DFT results

At the MACE-MPA-0 (machine-learned potential) level, CdLi$_2$SiO$_4$ (space group C222$_1$) shows a V/N of 12.3 Å3/atom. In experiments on CdLi2SiO4 (Pnma), the volume is 11.11 Å³/atom (diffraction).